Simulation summary

Crystal	Symmetry	System	Functional	Result	experiment
PtPb4	P4/nbm	-	the RPA on formation and cohesion (on PBEsol's orbitals)	RPA energy of formation ΔEf -0.14 eV atom⁻¹	-
Rb3TaS4	I-43m	-	G0W0 from r2SCAN	offset of the lowest direct bandgap above the fundamental bandgap in one-shot GW before excitonic corrections 0.00 eV	-
Li2VBr4	Cmmm	-	r2SCAN+U	heat of formation -1.5 eV atom⁻¹	-
Rb2PdI5	P4/mmm	-	r2SCAN meta-GGA	magnetic moment 0.0 μB per atom	-
CaAuP	P6_3/mmc	-	r2SCAN meta-GGA	volume per atom 21 Å³ per atom	volume = 20.47 Å³/atom (diffraction)
GdSeI	Pmmn	-	r2SCAN+D3	volume per atom 36 Å³ per atom	-
ScMgSi	P-62m	-	r2SCAN meta-GGA	heat of formation -0.5 eV atom⁻¹	-
Cr3Co3GaAs2	P-62m	-	DFT (PBE)	theoretical energy gap 0.0 eV	-
Cu2AlBS4	I-42m	-	r2SCAN+rVV10	heat of formation -0.7 eV atom⁻¹	-
rock-salt BaTe	-	-	r2SCAN+rVV10	volume per atom 43 Å³ per atom	volume = 42.62 Å³/atom (diffraction)
Fe3NiAs4	Pm	-	r2SCAN meta-GGA	heat of formation -0.1 eV atom⁻¹	-
Sr2Fe2O5	Pmmm	-	r2SCAN+U	volume per atom 13 Å³ per atom	Sr2Fe2O5 (Ima2): volume = 13.57 Å³/atom (diffraction)
NO2	R3m	start: HSE06	derived from G0W0 from HSE06	G₀W₀ quasiparticle gap opening relative to HSE06 1.65 eV	-
Rb2LiRhBr6	Fm-3m	-	r2SCAN+rVV10	theoretical energy gap 1.2 eV	-
ordered K1.25Na0.75S	I-42m	-	r2SCAN meta-GGA	optical dielectric constant calculated with r2SCAN 3.06	-
Li8Sr	Fm-3m	-	r2SCAN meta-GGA	magnetic moment 0.0 μB per atom	-